tantalum cobalt aluminum germanide Ta₄Co₄AlGe₃ (P-43m), (111)-oriented surface, spin-paired calculation; r2SCAN; surface energy γ 2.3 J m⁻²
BeSnP2 (P-4m2), temperature: 300, grain: 20; r2SCAN; κL along c at 300 K (r2SCAN-BTE) 29.79 W m⁻¹ K⁻¹
gallium zirconium nitride GaZr₃N₂ (P6₃/mmc); r2SCAN; magnetic moment 0.0 μB per atom
chalcopyrite CdSiAs2 (I-42d), wavelength: 850, thickness: 800, diameter: 10, bias: 2.8, gap: HSE06, bands: hse06; AMSET (on HSE06's bands); electron mobility (μe) in the PD 2173.5 cm²/Vs; μh (photodiode) 376.4 cm²/Vs
NaLi₂Ca₃Mg₃SbAs₂Te₃ (P31m); r2SCAN; shear modulus of elasticity 27 GPa; Young's modulus 67 GPa
SiO₂ (C2); HSE06; computed minimum direct band gap 7.55 eV [observed: SiO2 (P42/mnm): optical gap = 8.75 eV (single crystal, 290 K, optical absorption threshold)]
cadmium zinc arsenide CdZnAs₂ (Pca2₁); r2SCAN; theoretical density 6.26 g/cm3; energy above the convex hull of competing phases 49 meV/atom; cohesion energy 2.23 eV per atom
double perovskite La₂NiMnO₆ (P2₁/c), (010)-oriented surface; r2SCAN+U; surface energy γ 1.4 J m⁻²
Ni3CoO4 (Pm-3m); r2SCAN+U; shear modulus of elasticity 100 GPa; Young's modulus 260 GPa
BaSr₃Zn₄Sn₁₉ intermetallic (R3c); r2SCAN+rVV10; bulk modulus B 38 GPa
lutetium indium oxide Lu₃InO₆ (R-3); HSE06; computed minimum direct band gap 5.16 eV
MgPdSn (F-43m); PBEsol; bulk modulus B 87 GPa
HfTiNi2Ge2 (P-4m2); r2SCAN; formation energy per atom -0.8 eV per atom
Fe(OH)F (R3m); r2SCAN+rVV10 (remark: the magnetic order is undecided); magnetic moment 0.0 μB per atom
BaLaOF₃ (P4/nmm); HSE06; computed minimum direct band gap 6.21 eV
zinc platinum oxide ZnPt₃O₆ (Cmmm); r2SCAN+U; formation energy per atom -0.9 eV per atom